Computed values

DD-r2SCANH predicts that neutral N on the S site (N_{S}) in monoclinic NiC2N2S2 (C2/m) (42-atom simulation cell) (remark: doubtful) has a theoretical maximum bandgap in the neighbourhood of the Fermi energy of 1.508 eV. As measured, undoped NiC2N2S2 (C2/m) has a band gap of 2.5 eV (powder, diffuse reflectance).